Li2CN2 [I4/mmm]
functional: optB88-vdW
volume: 11.8 A^3/atom
experiment: volume 11.78 Å³/atom (diffraction)

copper(I) tetracyanoborate [P-43m]
functional: r2SCAN
volume: 15.6 A^3/atom

Cu1 Sc2 Ti1 [P4/mmm], -0.5% uniaxial strain along [001]
functional: r2SCAN
volume: 18.9 A^3/atom

YAuSTe [R-3m]
functional: r2SCAN+D3(BJ)
volume: 26.4 A^3/atom

C3 Ge1 Pb8 [P3m1]
functional: rev-vdW-DF2
volume: 26.5 A^3/atom

Cd1 Mg1 N1 Sc1 [Pm], Pm order with 33% unlike pairs
functional: r2SCAN
volume: 18.1 A^3/atom

Au1 Pd1 Sc1 [P4/mmm]
functional: TM
volume: 17.3 A^3/atom

Pb2SnTi3O9 [Cmmm]
functional: MACE-MPA-0 (machine-learned potential)
volume: 12.5 A^3/atom

silicon dioxide [P6<sub>3</sub>22]
functional: PBEsol
volume: 16.0 A^3/atom
experiment: SiO2 (P3121): volume 12.56 Å³/atom (diffraction)

Bi1 In2 Li1 Se2 [I-4m2]
functional: r2SCAN+SOC
volume: 30.1 A^3/atom

Mo2N [P42/mnm]
functional: PBEsol
volume: 12.1 A^3/atom
experiment: Mo2N (I41/amd): volume 11.76 Å³/atom (diffraction)

Ag4 Nb1 [R-3m]
functional: PBEsol
volume: 16.8 A^3/atom

As4 Nb3 Te4 V1 [C2]
functional: r2SCAN
volume: 21.3 A^3/atom

Au3 Cu3 Pt2 [Pm], Pm order with 43% unlike pairs
functional: PBEsol
volume: 14.7 A^3/atom

TiV2Cr [Fm-3m]
functional: HSE06
volume: 13.3 A^3/atom

Cr1 Hf2 Mn1 [Fm-3m], -1% uniaxial strain along [111]
functional: LDA
volume: 15.1 A^3/atom

Ge1 Ni1 O3 [R-3], R-3 order with 25% unlike pairs
functional: PET-OMat-S (machine-learned potential)
volume: 10.0 A^3/atom

In1 N1 Zr2 [R3m]
functional: PBEsol
volume: 17.1 A^3/atom

Mo3 S4 Se2 [Cm], +3% biaxial strain in the (001) plane
functional: PET-OMat-S+D3(BJ) (machine-learned potential)
volume: 18.6 A^3/atom

NiCuAl4 [P3m1]
functional: r2SCAN
volume: 13.8 A^3/atom

CuInTe2 [Pmn21]
functional: mBEEF
remark: doubtful: the cell isn't fully relaxed
volume: 30.3 A^3/atom
experiment: CuInTe2 (I-42d): volume 29.33 Å³/atom (diffraction)

Ge2 Ir1 Y1 [Cmcm], at 9 GPa
functional: HSE06
volume: 18.1 A^3/atom

ZnPb2SnTe4 [P2/m]
functional: MACE-MPA-0 (machine-learned potential)
volume: 31.7 A^3/atom

ordered Ta<sub>2</sub>V<sub>3</sub>Sn<sub>0.5</sub>Si<sub>0.5</sub> [P-3m1]
functional: PBEsol
volume: 15.0 A^3/atom